When hexaindium heptasulfide (P2$_{1}$/m) (at the r²SCAN equilibrium geometry) is calculated with PBE0, the calculated energy band gap is 1.4 eV. As measured, In6S7 (P21/m) has a band gap of 0.64 eV (single crystal, electrical conductivity and Hall coefficient against temperature).
We ran PBEsol on BaNd$_{2}$Ti$_{3}$O$_{10}$ (P2$_{1}$/m) (remark: it relaxed far from the starting structure; 4f levels left out) and found that its calculated energy band gap is 2.4 eV.
We ran r2SCAN+D4 on mullite-type BiMn$_{2}$O$_{5}$ and found that its calculated energy band gap is 1.6 eV. In the lab, it shows a band gap of 1.2 eV (approximate value).
When lithium hydroxide (P4/nmm) is calculated with HSE06, the calculated energy band gap is 5.8 eV.
When M'-YTaO4 (P2/c) (on the r2SCAN structure) is calculated with LC-ωPBE, the calculated energy band gap is 11.4 eV. As measured, it has an optical gap of 5.1 eV (at an unstated temperature, from absorption and luminescence, on a powder).
When gamma-tungsten trioxide (at the r²SCAN equilibrium geometry) is calculated with PBE0, the calculated energy band gap is 3.7 eV. When it is measured, the band gap is 2.6 eV.
We ran PBE+D3 on Ga$_{4}$SnS$_{7}$ (Pc) (remark: D3 may have made this false) and found that its calculated energy band gap is 2.4 eV. As measured, it has a band gap of 3.1 eV.
We ran PBE on delafossite LaCuO$_{2}$ (R$\bar{3}$m) and found that its calculated energy band gap is 2.5 eV.
When CeMoO$_{4}$Cl (Pc) (at the r2SCAN+U geometry) is calculated with B3LYP, the calculated energy band gap is 2.9 eV.
When CdCl2-type CoCl2 (R-3m) is calculated with LDA, the calculated energy band gap is 0.0 eV. In experiments on it, the optical gap is 3.35 eV (single crystal, charge-transfer absorption edge).
When Cs$_{2}$In$_{2}$(Te$_{4}$O$_{10}$)(TeO$_{3}$)$_{2}$ (P$\bar{1}$) (at the r²SCAN equilibrium geometry) is calculated with DD-r2SCANH with spin-orbit coupling, the calculated energy band gap is 5.6 eV.
When cesium tin iodide (Pnma) is calculated with HSE06+D3 (remark: it relaxed far from the starting structure), the calculated energy band gap is 1.0 eV.
When In$_{4}$(P$_{2}$S$_{6}$)$_{3}$ (P2$_{1}$/c) (using the r2SCAN-rVV10 relaxed structure) is calculated with r2SCAN0, the calculated energy band gap is 3.5 eV.
When Cs2MgSn3Se8 (P212121) (on the r2SCAN+rVV10 structure) is calculated with r2SCANh, the calculated energy band gap is 2.2 eV. In experiments on it, the band gap is 1.92 eV (orthorhombic).
We ran HISS on Nd$_{3}$Ga$_{3}$Ge$_{2}$O$_{10}$S$_{3}$ (P$\bar{6}$2c) (at the r²SCAN equilibrium geometry) (remark: 4f levels left out) and found that its calculated energy band gap is 5.3 eV.
When Ta3N5 (Cmcm) (on the r2SCAN structure) is calculated with QSGW, the calculated energy band gap is 2.7 eV.
When K$_{2}$EuGeSe$_{5}$ (P2$_{1}$/c) (using the r2SCAN-rVV10 relaxed structure) is calculated with HISS, the calculated energy band gap is 2.3 eV. Experiment gives it a band gap of 1.84 eV (monoclinic).
We ran HSE06 on monoclinic tungsten dioxide and found that its calculated energy band gap is 0.0 eV.
We ran G₀W₀@HSE06 on ZB indium phosphide (using the r2SCAN-rVV10 relaxed structure) and found that its calculated energy band gap is 1.6 eV. In the lab, InP (F-43m) shows a band gap of 1.35 eV (cubic (-43m)).
When chromia (R$\bar{3}$c) is calculated with HSEsol, the calculated energy band gap is 4.4 eV. When it is measured, the band gap is 3.3 eV (mostly optical).
When NaInSe$_{2}$ (R$\bar{3}$m) is calculated with r2SCAN+rVV10, the calculated energy band gap is 1.5 eV.
When tetragonal lead titanate (at the r²SCAN equilibrium geometry) is calculated with PBEsol-1/2, the calculated energy band gap is 3.4 eV.
When wurtzite-derived zinc silicon nitride (at the r²SCAN equilibrium geometry) is calculated with an optimally tuned hybrid with spin-orbit coupling, the calculated energy band gap is 5.4 eV.
We ran evGW0 on BaLa$_{2}$In$_{2}$Se$_{7}$ (Pbam) (using the r2SCAN-rVV10 relaxed structure) and found that its calculated energy band gap is 2.0 eV.